First-principles data

* ZrSnTe4 in P2/m: rVV10 formation energy per atom -0.43 eV/atom
* IrRh₄Cu₂ in Imm2, #44: HSE density of states within about 0.4 eV of the Fermi energy 0.807 states/eV per atom
* Mn₅FeCo₄ (110) surface in P4/mmm, #123, 7.9 Å film: r²SCAN workfunction 4.34 eV
* Bi₃AsS₃ (010) surface in P2₁/m, #11, 6.2 Å film: PET-MAD-S 1.6 (machine-learned potential) surface energy σ 0.61 J m-2
* LaNi₄Zn₂ (100) surface in I4/mmm, #139, 9.3 Å film: r²SCAN surface energy σ 1.57 J m-2
* ordered Ba₀.₅Sr₀.₅ZnSi₀.₅Sn₀.₅ (112̄0) surface in P3m1, #156, 4.4 Å film: vdW-DF2 (remark: doubtful: it includes the strain energy of another functional's geometry) surface energy σ 0.70 J m-2
* Mg₂Ru₂Sn, (100)-oriented film, about 10 Å thick (on the ordered crystal's own axes): HISS theoretical VBM–CBM gap 0.00 eV
* fergusonite LaNbO4 in C2/c, Se substituting for Nb, 1 in 4: DD-r2SCANH theoretical maximum gap around the Fermi energy 3.193 eV, theoretical energy of the lowest unoccupied state relative to the highest occupied state 3.193 eV, total spin moment ms of the cell 1 μ_B, maximum site-projected spin moment 0.294 μ_B; vs measured: LaNbO4 (C2/c): optical gap = 4.35 eV (from a fit that allows for excitons, at an unstated temperature, by diffuse reflectance, on a powder)
* Ba₂FeBiO₆ (110) surface in Fm3̄m, #225, 11.7 Å film: r²SCAN (remark: not the ground state) surface energy σ 0.80 J m-2
* MgTiPtPd in F4̄3m, #216, neutral Pt-on-Mg antisite defect, 32-atom cell: HSE density of states within about 0.4 eV of the Fermi energy 0.544 states/eV per atom
* SnI₂O₆F₂, 2D sheet: r2SCAN+rVV10 electron affinity χ 3.46 eV
* Mg₄TiSiO₈ in C2/m, #12, Bi atom occupying a Si lattice site, 1 in 4: r²SCAN lattice parameter along the a axis 10.27 Å, unit-cell parameter b 5.911 Å, cell parameter along the c axis 5.929 Å, average distance from the dopant site to its 6 nearest neighbors 2.230 Å, ΔV/V (per-atom volumes) 3.384 %
* Ge₃Sb₂Se₂Te₄ in Cm, #8, neutral Se-on-Sb antisite defect (site 2 of 2), 33-atom cell: r2SCAN+rVV10 mean radial displacement of the defect's first coordination shell (positive outward) 0.044 Å, max. displacement of host atoms 0.360 Å
* Pb₈Te (001) surface in I4/mmm, #139, 7.5 Å film: DFT-LDA (remark: doubtful) density of states within about 0.2 eV of the Fermi energy 0.713 states/eV per atom
* Mg₃ScPt₁₂ in P4/mmm, #123, neutral Sc-on-Mg antisite defect (site 1 of 2), 32-atom cell: HSE density of states within about 0.4 eV of the Fermi energy 0.599 states/eV per atom
* TaIr2Co in Ama2: HSE mean atomic volume 13.8 Å³ per atom
* Pt3Cu5 in Cmmm, Li substituting for Cu (site 1 of 3), 1 in 20: r²SCAN substitution energy -0.48 eV
* Cu4In2Al2S6TeSe in P1: PET-OMat-S (machine-learned potential) formation energy per atom -0.57 eV/atom
* Na₄GaI₅ (110) surface in C2/m, #12, 8.6 Å film: r2SCAN+SOC electron affinity χ 2.14 eV
* arsenic monosulfide in P2₁2₁2₁, #19, Se atom occupying a S lattice site (site 1 of 2), 1 in 16: optB86b-vdW (remark: doubtful: it includes the strain energy of another functional's geometry) substitution energy 0.29 eV
* Sb2Te3, S substituting for Te (3-fold site) in a sheet, 1 in 36: HSE theoretical maximum gap around the Fermi energy 1.058 eV, theoretical energy of the lowest unoccupied state relative to the highest occupied state 1.058 eV
* ordered Mg₀.₂Hg₀.₈S₀.₂Te₀.₇Se₀.₁ in Pm, #6: r²SCAN D_calc 6.875 g/cc, mean distance to the closest neighbouring atom 2.714 Å, lattice parameter along the a axis 7.809 Å, unit-cell parameter b 4.525 Å, cell parameter along the c axis 18.56 Å, β (conventional cell) 97.90 °
* CdZn₂S₃ (100) surface in Imm2, #44, 3.9 Å film: HSE theoretical VBM–CBM gap 3.58 eV
* CuClI in P-1, (100) surface, 16.2 Å film: GGA-PBEsol surface energy σ 0.23 J m-2
* Ga₄BP₄Sb in R3m, #160: MACE-MPA-0 (machine-learned potential) stiffness matrix element C44 31.46 GPa, ν (Hill average) 0.325, Vickers hardness predicted by an empirical model 4.479 GPa, polycrystalline longitudinal sound velocity 5.122 km/s, polycrystalline shear wave velocity 2.610 km/s, Debye temperature from elastic constants 318.6 K
* Ca₃MnGa₃Ge₂ (101̄0) surface in P6̄2m, #189, 6.0 Å film: HISS (remark: doubtful: it includes the strain energy of another functional's geometry) surface energy σ 1.03 J m-2
* gadolinium tantalate in P2/c, #13: HSE maximum site-projected spin moment 6.936 μ_B
* Hf₃S₂SeTe₃ in R3, #146, 2D sheet, 1 layer: mBEEF theoretical smallest direct gap 0.878 eV
* Ni₆Mn₅Fe in C2/m, #12: HSE (remark: doubtful: it includes the strain energy of another functional's geometry) energy of mixing ΔE_mix (reference states: NiFe and NiMn, both in space group P2/m) 11.84 meV/atom
* Y₅Ir₄Ni (110) surface in P4/mmm, #123, 7.1 Å film: HISS workfunction 3.73 eV
* Sc₃SnO in Pm3̄m, #221, neutral Sc vacancy defect, 35-atom cell: r²SCAN mean radial displacement of the defect's first coordination shell (positive outward) 0.029 Å, max. displacement of host atoms 0.199 Å
* Ta₂Mo₃ in P4/mmm, #123: MACE-MPA-0 (machine-learned potential) B0 285 GPa